Formula & Space group & Case & Functional & Remark & Result & expt. \\
\hline
MgSc2NbO6 & No. 155 & - & SevenNet-l3i5 (machine-learned potential) & - & min. optical phonon freq. at Γ (imag. as negative) -220.9 cm-1 & - \\
α-quartz silicon(IV) oxide & No. 154 & - & PBE & - & min. optical phonon freq. at Γ (imag. as negative) 112.3 cm-1; direction-averaged optical dielectric constant 2.418; directionally averaged long-wavelength refractive index 1.555; double refraction (n_e − n_o) 0.010 & electronic permittivity = 2.4 (α-quartz), refractive index = 1.544 (quartz, optical frequencies), size of the birefringence = 0.009 (quartz, approximate value) \\
Sn3Si5 & P3m1 & - & PET-MAD-S 1.6 (machine-learned potential) & - & heat of formation 0.21 eV/atom & - \\
Ga4P3Sb & No. 160 & on the lattice of In4P3Sb & GFN1-xTB (tight binding) & without LO-TO splitting & ω_max(Γ) 257 cm-1 & - \\
KRbCd2O3 & No. 166 & - & HSEsol & - & theoretical direct gap E_g,dir 0.836 eV & - \\
Al4PAs2Sb & R3m & +0.5% uniaxial strain along [0001] & GFN1-xTB (tight binding) & without LO-TO splitting & ω_max(Γ) 410 cm-1 & - \\
WSTe & No. 6 & - & GW (G0W0@PBE) & - & theoretical band gap 0.97 eV & - \\
zinc-blende SiSn & - & at 2 GPa & CHGNet 0.3.0 (machine-learned potential) & - & average volume per atom 27.0 Å³/atom & - \\
LuCuNI & No. 156 & - & mBJ & - & theoretical band gap 2.02 eV & - \\
GaAlNAs & No. 156 & on the lattice of GaAlNP & PBEsol & - & ⟨d_NN⟩ 2.065 Å; mean bond length between the As site and its 4 nearest neighbours 2.320 Å & - \\
CsCl-type GdCd & No. 221 & on the lattice of GdMg & PBEsol & - & magnetic moment 3.78 μB/atom & - \\
TaNiSi & No. 216 & - & revPBE & - & theoretical band gap 0.00 eV & - \\
Ba2TiSnO6 & P4/mmm & - & SCAN & doubtful: it includes the strain energy of another functional's geometry & heat of formation -2.97 eV/atom & - \\
Rb6AuCuO2 & No. 187 & - & PBEsol & - & lattice parameter along the a axis 7.487 Å; unit-cell parameter c 6.869 Å; ρ 4.010 g/cm³; ⟨d_NN⟩ 2.870 Å; minimum first-shell distance around Cu 3.746 Å; maximum distance from Cu to its first-shell neighbors 4.650 Å & - \\
Hf4CoIr3Sb4 & No. 215 & +1.5% uniaxial strain along [111] & r2SCAN & - & theoretical direct gap E_g,dir 1.265 eV & - \\
LaYAl2O6 & No. 123 & - & HSE06@PBE & - & theoretical band gap 4.85 eV & - \\
Ge2SSe & Pmn21 & at 1.5 GPa & PBE0@PBE & - & theoretical band gap 2.09 eV & Ge2SSe (alloy, Pnma) at ambient pressure: band gap = 1.38 eV (polarised absorption and photoreflectance) \\
rosiaite-type strontium metaantimonate & - & -2.4% biaxial strain in the (0001) plane & PBE & - & strain perpendicular to the (0001) plane 2.279 % & - \\
glaserite-type K3NaSe2O8 & - & +3% uniaxial strain along [1-100], other dimensions held & PBEsol & doubtful & directionally averaged hole effective mass (harmonic mean) 5.021 m_e & - \\
PtNi5 & P2/m & +2.25% uniaxial strain along [010] & MEAM (force field) & - & strain energy 4.576 meV atom⁻¹; longitudinal stress in uniaxial tension (+) or compression (−) 5.233 GPa & - \\
Al4N3P & No. 187 & - & PBEsol+D3(BJ) & doubtful: it relaxed to a cell whose proportions differ from the given one's by over 8% & directionally averaged hole effective mass (harmonic mean) 1.348 m_e & - \\
ThRu2Ge2 & I4/mmm & -0.8% uniaxial strain along [110] & r2SCAN & without LO-TO splitting & ω_max(Γ) 288 cm-1 & - \\
GeSiO4 & No. 18 & -1.2% biaxial strain in the (100) plane & PBEsol & - & min. optical phonon freq. at Γ (imag. as negative) 235.6 cm-1; direction-averaged optical dielectric constant 3.920; directionally averaged long-wavelength refractive index 1.980 & - \\
Mo2SSe2Te & No. 8 & at 4 GPa & PBE+D3(BJ) & - & maximum distance from Mo to its first-shell neighbors 2.691 Å; change in cell volume -6.001 % & - \\
Fe3TlTe3 & P63/m & +1% uniaxial strain along [0001] & HSE06 & - & maximum local spin moment 2.772 Bohr magnetons & - \\
TaNb3C4 & No. 47 & - & PBE & - & average volume per atom 11.2 Å³/atom & - \\
Si3GeSn2 & I-4m2 & at 1 GPa & PBEsol & - & average volume per atom 24.6 Å³/atom & - \\
Mg3SeTe2 & No. 156 & -1% biaxial strain in the (0001) plane & PBEsol & - & ε_s 7.8 & - \\
Ti2CN & R-3m & +1.6% uniaxial strain along [0001], other dimensions held & PET-MAD-S 1.6 (machine-learned potential) & - & strain energy 3.469 meV atom⁻¹; longitudinal stress in uniaxial tension (+) or compression (−) 7.023 GPa & - \\
ZrNb3N4 & No. 166 & at 2 GPa & PBE & - & average volume per atom 11.0 Å³/atom & - \\
MgZn3O4 & P3m1 & +1.2% biaxial strain in the (0001) plane & PET-OMAD-S+D3(BJ) (machine-learned potential) & - & strain energy 2.060 meV atom⁻¹; average in-plane normal stress (+ tensile, − compressive) 2.317 GPa & - \\
AlB3N2P2 & No. 156 & - & GFN1-xTB (tight binding) & - & min. optical phonon freq. at Γ (imag. as negative) 142.2 cm-1 & - \\